C2H9N4O4Sb (Cc, monoclinic)
functional: RS-DDH
computed bandgap energy: 6.3 eV

Ba3Sc2Cr2As2O5 (I4/mmm, tetragonal)
functional: PET-OMat-S (machine-learned potential)
average volume per atom: 18 Å3/atom

LaCe2In2 intermetallic (Imm2, orthorhombic), [100] axis strained uniaxially by -0.8%
functional: r²SCAN
average DOS within approximately ±0.2 eV of the Fermi level: 1.091 states/eV per atom
spin polarisation near the Fermi level: 46.38 %
maximum site-projected spin moment: 0.923 Bohr magnetons

ReMo3S7Se (P3m1, trigonal)
functional: rVV10
compression modulus: 51 GPa

W2GaC (tungsten gallium carbide) (R-3m, rhombohedral)
functional: MS2
remark: doubtful: it includes the strain energy of another functional's geometry
ΔEf: 0.2 eV per atom

FeCo2Ga4 intermetallic (I4/mmm, tetragonal), under biaxial strain of +2.4% in the (001) plane, other dimensions fixed
functional: PET-OMat-S (machine-learned potential)
strain energy per atom: 14.89 meV per atom
average of the two in-plane principal stresses (tension taken as positive): 7.010 GPa

Ti4Ru3 intermetallic (R-3, rhombohedral)
functional: GGA-PBEsol
average volume per atom: 14 Å3/atom

Pb2FeMoO6 (lead iron molybdenum oxide) (I4/m, tetragonal)
functional: WC
average DOS within approximately ±0.2 eV of the Fermi level: 0.207 states/eV per atom
spin polarisation near the Fermi level: -99.41 %
maximum site-projected spin moment: 3.716 Bohr magnetons

copper metavanadate (P-1, triclinic)
functional: PBEsol+U
maximum site-projected spin moment: 0.677 Bohr magnetons
experimental value: ordered moment 0.72 μB (for Cu, assuming one of two possible magnetic structures, extrapolated to 0 K, by neutron diffraction, on a powder)

AlInTa2O8 (Cm)
functional: PET-OMat-S (machine-learned potential)
lowest zone-centre optic mode frequency (negative when imaginary): 77.49 cm-1

Sc6Pd2Ga3Sn intermetallic (I4mm, tetragonal)
functional: r²SCAN
unit cell dimension a: 4.623 angstrom
unit-cell parameter c: 21.53 angstrom
ρ_calc: 5.851 g/cm^3
average nearest-neighbor distance: 2.881 angstrom

α-tungsten monoboride, under biaxial strain of +1% in the (110) plane, other dimensions fixed
functional: PET-OMat-S (machine-learned potential)
strain energy per atom: 5.129 meV per atom
average of the two in-plane principal stresses (tension taken as positive): 7.576 GPa

MgLi2SiS4 (P1)
functional: r²SCAN
average volume per atom: 21 Å3/atom

Ca2CrP3 (calcium chromium phosphide) (P-1, triclinic)
functional: SCAN+rVV10
computed bandgap energy: 0.0 eV

ZrCr4Co intermetallic (P4/mmm, tetragonal)
functional: SevenNet-l3i5 (machine-learned potential)
ΔEf: 0.1 eV per atom

γ-Cu3Sn
functional: AM05
average volume per atom: 14 Å3/atom
experimental value: Cu3Sn (Cmcm): volume 14.27 Å³/atom (293 K, diffraction)

Cu2CdSiS2Te2 (C2, monoclinic)
functional: SevenNet-0 (machine-learned potential)
lowest zone-centre optic mode frequency (negative when imaginary): 45.59 cm-1

K2CdCl4 (potassium cadmium chloride) (C2/m, monoclinic)
functional: PBEsol+D3(BJ)
ΔEf: -2.0 eV per atom

sodium aurate (Cmcm, orthorhombic)
functional: GGA-PBEsol
average electron effective mass: 0.73 m₀

HZO (I41/a, tetragonal), -0.5% equibiaxial strain in (001)
functional: GGA-PBEsol
ε(0): 48
experimental value: Hf0.5Zr0.5O2 (alloy, Pca21): static permittivity 33.66 (at 100 kHz, 12 nm ALD ferroelectric film between TiN electrodes, annealed at 500 °C, from butterfly-shaped voltage sweep, capacitance-voltage)

Sc2Pb (P4/nmm)
functional: PET-MAD-S 1.6 (machine-learned potential)
ΔEf: -0.5 eV per atom

Fe5Pd6Ge (iron palladium germanide) (Immm, orthorhombic)
functional: r²SCAN
ΔEf: -0.2 eV per atom

Ag2In4BiSbS4 (C222)
functional: PET-MAD-S 1.6+D3(BJ) (machine-learned potential)
compression modulus: 51 GPa

scheelite-type lutetium orthovanadate, -0.8% equibiaxial strain in (001)
functional: r²SCAN
average volume per atom: 11 Å3/atom
experimental value: unstrained LuVO4 (I41/amd): volume 12.80 Å³/atom (298 K, diffraction)

CH3F2NOS (P-1, triclinic), under 1 GPa
functional: HSE06+D3(BJ)
average electron effective mass: 1.03 m₀

Mg2Pb2S2TeSe (Pm, monoclinic)
functional: HSE
average Pb-site bond length (4 nearest neighbors): 2.997 angstrom

CuMn2GeO6 (R3, rhombohedral)
functional: r²SCAN
average DOS within approximately ±0.2 eV of the Fermi level: 0.523 states/eV per atom
spin polarisation near the Fermi level: 100 %
maximum site-projected spin moment: 4.203 Bohr magnetons

Li2TiCl6 (P-31m)
functional: LDA
remark: doubtful: it includes the strain energy of another functional's geometry
ΔEf: -1.9 eV per atom

post-aragonite calcium carbonate (Pmmn, orthorhombic), under 8 GPa
functional: AM05
remark: doubtful
average electron effective mass: 1.74 m₀

TiRuFeGe (titanium ruthenium iron germanide) (F-43m, cubic)
functional: PBE0
energy at which optical absorption first reaches 10 per micrometre: 2.296 eV
589 nm reflectivity: 44.94 %
refractive index at a wavelength of 589 nm: 5.064
extinction coefficient at 589 nm: 0.114
refractive index at a wavelength of 193 nm: 2.333
extinction coefficient at 193 nm: 3.503

La4VP2Se (P2/m)
functional: GGA-PBEsol
remark: not the ground state
average volume per atom: 27 Å3/atom

Hg7S2Te5 (R3m, rhombohedral)
functional: PET-OMAD-S (machine-learned potential)
ΔEf: -0.1 eV per atom